First-principles data

formula, symmetry, theory, remark, formation energy from the elements [eV per atom], measured
TiIrCdAl, "F-43m, No. 216", BLYP, -, -0.43, -
MgLaY, "I4mm, No. 107", SOGGA, -, -0.05, -
In4AlAsN2Sb2, "Cm, No. 8", LDA, doubtful: it includes the strain energy of another functional's geometry, -0.10, -
Pd3Si2, "R-3m, No. 166", SevenNet-l3i5 (machine-learned potential), -, -0.39, -
Mo2PtS6, "C2/m, No. 12", r²SCAN+rVV10, -, -0.74, -
Ti4TaV3C4, R3m, SG4, -, -0.57, -
Mg3Hg2SSe4, R3m, r²SCAN, -, -1.00, -
CaScTaPt2, "I-4m2, No. 119", rSCAN, -, -0.80, -
WNbRuNi, "Pmmm, No. 47", GGA-PBEsol, -, -0.08, -
In2AlP2As, "Cm, No. 8", r²SCAN, -, -0.47, -
ZnPbSn2S2Se2, "P2/m, No. 10", GGA-PBEsol, -, -0.40, -
orthorhombic AgCNS, -, PET-OMAD-S+D3(BJ) (machine-learned potential), -, 0.28, AgCNS (C2/c): formation enthalpy = 88 kJ/mol (298 K)
ScCoC2, "Amm2, No. 38", r²SCAN, -, -0.43, -
Ir4Bi4Se3S, R3, GGA-PBEsol, -, -0.27, -
BAl6Sb6As, "R3m, No. 160", PET-OMAD-S (machine-learned potential), -, -0.01, -
CdZn4S2Te3, "R3m, No. 160", optB88-vdW, -, -0.61, -
NbW2AlN4, P3m1, HSE, -, -0.49, -
Y2CoNiB2N2, P-4m2, GGA-PBEsol, -, -1.21, -
Ti4SiGe3, "Cm, No. 8", AM05, doubtful: it includes the strain energy of another functional's geometry, -0.71, -
Ba2Ag2AsP, "P-6m2, No. 187", LDA, doubtful: it includes the strain energy of another functional's geometry, -0.77, -
LaAgGaIn, F-43m, WC, doubtful: it includes the strain energy of another functional's geometry, -0.41, -
CsRbSi2H4, P1, PET-OMAD-S (machine-learned potential), -, -0.15, -
RbBaAgVSe4, "I-4, No. 82", r²SCAN, -, -1.16, -
Mg3ZrTi2N6, "C2/m, No. 12", r²SCAN, -, -1.56, -
CrC4, "P4/mnc, No. 128", HSE, doubtful, 0.96, -
CuSiAsO, "R3m, No. 160", GGA-PBEsol, -, -0.60, -
Sr2PBr, I41/amd, PET-OMAD-S (machine-learned potential), -, -1.62, -
CuAuMg6Zn4, "Imm2, No. 44", HSE, -, -0.15, -
Na5Li3S4, Pm, BEEF-vdW, -, -1.21, -
SiSnGe2O8, "Imm2, No. 44", optB88-vdW, doubtful: it includes the strain energy of another functional's geometry, -2.04, -
RhPdCuAl, "F-43m, No. 216", HSE, -, -0.78, -
Sc4CS3, "I4/mmm, No. 139", PET-OMAD-S (machine-learned potential), -, -1.70, -